{"formula": "MnFe2", "sg": "P-3m1", "case": "-1% biaxial strain in the (0001) plane", "xc": "MEAM (force field)", "volume [Å³/atom]": 11.7}
{"formula": "chalcopyrite CuInSe2", "sg": "I-42d", "case": "+0.5% biaxial strain in the (001) plane", "xc": "DFT-PBEsol", "volume [Å³/atom]": 24.2, "experimental value": "unstrained CuInSe2 (I-42d): volume 24.30 Å³/atom (293 K, diffraction)"}
{"formula": "CsLaS2", "sg": "R-3m", "xc": "PET-MAD-S 1.6 (machine-learned potential)", "volume [Å³/atom]": 32.5}
{"formula": "InAlPSb", "sg": "P-4m2", "xc": "TPSS", "volume [Å³/atom]": 27.7}
{"formula": "rhombohedral Al3Sc4N7", "sg": "R-3m", "case": "-2% biaxial strain in the (0001) plane", "xc": "DFT-PBEsol", "volume [Å³/atom]": 9.6}
{"formula": "trirutile cobalt(II) tantalate", "case": "-0.75% uniaxial strain along [100]", "xc": "MACE-MPA-0 (machine-learned potential)", "volume [Å³/atom]": 11.8, "experimental value": "unstrained CoTa2O6 (P42/mnm): volume 11.43 Å³/atom (diffraction)"}
{"formula": "orthorhombic W2HfTaN4", "sg": "Pmm2", "case": "Pmm2 order with 44% unlike pairs", "xc": "PET-MAD-S 1.6 (machine-learned potential)", "volume [Å³/atom]": 10.6}
{"formula": "BiCl3", "sg": "C2/m", "xc": "PBE+D3(BJ)", "volume [Å³/atom]": 31.4, "experimental value": "BiCl3 (Pna21): volume 27.58 Å³/atom (diffraction)"}
{"formula": "A15 Ta3Si", "sg": "Pm-3n", "xc": "MACE-MPA-0 (machine-learned potential)", "volume [Å³/atom]": 16.2}
{"formula": "hexagonal lanthanum(III) oxide", "sg": "P-3m1", "case": "+1.6% biaxial strain in the (0001) plane", "xc": "DFT-PBEsol", "volume [Å³/atom]": 16.1, "experimental value": "unstrained La2O3 (Ia-3): volume 18.62 Å³/atom (diffraction)"}
{"formula": "14H-SiC", "sg": "P3m1", "case": "+3% biaxial strain in the (10-10) plane", "xc": "MACE-MPA-0 (machine-learned potential)", "volume [Å³/atom]": 11.1, "experimental value": "unstrained SiC (P3m1): volume 10.35 Å³/atom (diffraction)"}
{"formula": "Rb2Ca2AsSb", "sg": "P4mm", "xc": "DFT (LDA)", "volume [Å³/atom]": 35.4}